Computed values

Li₃MnNi₄O₈ (C2/m)
functional: PBE+U
atomic volume: 9 Å³/atom

LuAuGe (P6₃mc), uniaxial [0001] strain of -0.5%
functional: PBEsol
atomic volume: 20 Å³/atom
expt.: unstrained LuAuGe (P63mc): volume 19.68 Å³/atom (diffraction)

Hf3Si4N7 (Immm)
functional: PET-MAD-S 1.6 (machine-learned potential)
atomic volume: 10 Å³/atom

fcc iridium (Fm3̄m)
functional: GFN1-xTB (tight binding)
atomic volume: 15 Å³/atom
expt.: volume 14.15 Å³/atom (diffraction)

2H-molybdenum ditelluride (P6₃/mmc), uniaxial [112̄0] strain of -2%
functional: r2SCAN+rVV10
atomic volume: 25 Å³/atom
expt.: unstrained MoTe2 (P63/mmc): volume 24.96 Å³/atom (diffraction)

Pb₂TiSnO₆ (P4/mmm)
functional: PBE
atomic volume: 13 Å³/atom

ordered Hf₀.₂₅Ti₀.₇₅O₂ (C2/m), under biaxial strain of -1% in the (100) plane
functional: GFN1-xTB (tight binding)
atomic volume: 10 Å³/atom

ordered Si₀.₅Sn₀.₅ (P3m1)
functional: GFN1-xTB (tight binding)
atomic volume: 27 Å³/atom

InGa3Se3S (P3m1), +2.4% biaxial strain in the (0001) plane
functional: SevenNet-l3i5+D3(BJ) (machine-learned potential)
atomic volume: 26 Å³/atom

TaTiRu₃Co₃ (P4mm)
functional: PBEsol
atomic volume: 13 Å³/atom

GeSe₂ (germanium diselenide) (Fdd2), under biaxial strain of +2.25% in the (001) plane
functional: SevenNet-0 (machine-learned potential)
remark: doubtful: it relaxed to a cell whose proportions differ from the given one's by over 8%
atomic volume: 36 Å³/atom

ordered CsSn₀.₅Ge₀.₅Br₃ (P4/m)
functional: PBEsol
atomic volume: 36 Å³/atom

CaBi₂Pb (P4/mmm), uniaxial [100] strain of +1%
functional: TPSS
atomic volume: 31 Å³/atom

ordered NiSi₀.₂₅Ge₀.₇₅ (Pm), under biaxial strain of -2% in the (001) plane
functional: PBEsol
atomic volume: 13 Å³/atom

anti-CdI2-type tantalum hemicarbide
functional: PET-MAD-S 1.6 (machine-learned potential)
atomic volume: 14 Å³/atom
expt.: volume 13.77 Å³/atom (293 K, diffraction)

ordered Si₀.₅Ge₀.₅ (Pm)
functional: MACE-MPA-0 (machine-learned potential)
atomic volume: 22 Å³/atom